Simulation summary

Compound; Space group; Functional; Remark; Volume [Å³ per atom]; experiment
Au2AgPt3Mg6Ba3; Fmm2; hybrid DFT (HSE06); -; 24.5; -
Gd3Pd3CdSn2; Amm2; PET-OMat-S (machine-learned potential); -; 22.6; -
rocksalt zinc monoselenide; -; DFT (PBEsol); -; 18.3; ZnSe (F-43m): volume = 22.76 Å³/atom (diffraction)
Ti3Ta5Si8; Cm; hybrid DFT (HSE06); -; 14.9; -
Bi2S2Te; Fmmm; SevenNet-l3i5 (machine-learned potential); -; 27.7; -
Pd2Cr2W3MoN2; Fmmm; MACE-MPA-0 (machine-learned potential); -; 13.1; -
Nb3Si2; P4/mbm; PET-OMAD-S (machine-learned potential); -; 15.6; -
Ta4In; C2/m; PET-MAD-S 1.6 (machine-learned potential); -; 18.6; -
SiGe3O8; P-4; hybrid DFT (HSE06); -; 16.2; -
Nb10Ge7; P-31m; DFT (r2SCAN); -; 16.7; -
AgLiTl2Br2Cl2; Pmm2; B3PW91; -; 29.7; -
CoNi2Cu; P4/mmm; DFT (PBEsol); -; 10.6; -
hexagonal WO3; P6/mmm; DFT (PBEsol); -; 15.1; volume = 14.99 Å³/atom (diffraction)
Lu6AsS4; Cmcm; DFT (PBEsol); -; 19.9; -
In3AlPAs3; Pmm2; DFT (r2SCAN); -; 26.2; -
vanadium(IV) oxide; C2/m; DFT (PBEsol); -; 10.1; VO2 (P21/c): volume = 9.84 Å³/atom (diffraction)
GaInPt4Y2; P-3m1; r2SCAN+D3(BJ); -; 19.2; -
BiPd2Y; P4/mmm; DFT (PBEsol); -; 20.6; -
Fe2NiGa; I4/mmm; DFT (PBEsol); -; 11.3; Fe2NiGa (Fm-3m): volume = 12.07 Å³/atom (diffraction)
BaTe; Pm-3m; DFT (PBEsol); -; 36.3; BaTe (Fm-3m): volume = 42.62 Å³/atom (diffraction)
Bi3Nb4Sc4As; Amm2; SevenNet-l3i5 (machine-learned potential); -; 22.0; -
Sr4AsP3F4; Cm; r2SCAN+D3(BJ); -; 19.3; -
PtTa8; I4/mmm; DFT (r2SCAN); -; 17.6; -
RuVTe3; R-3; hybrid DFT (HSE06); doubtful; 23.6; -
PdGeBi; C2/m; MACE-MPA-0 (machine-learned potential); -; 23.0; -
In3NP2; Imm2; PET-MAD-S 1.6+D3(BJ) (machine-learned potential); -; 21.5; -
Ni5CoRh4; C2/m; PET-OMat-S (machine-learned potential); -; 12.2; -
VSiO3; C2/c; DFT (r2SCAN); not the ground state; 10.6; -
Zr6C3O2; C2/m; HSE12s; -; 13.5; -
Ag3Pt5; Amm2; EAM (force field); -; 15.2; -
CoPTe; Pmn21; PET-OMat-S (machine-learned potential); -; 17.2; -
PbMgBa6O2; Fm-3m; SevenNet-0 (machine-learned potential); -; 35.1; -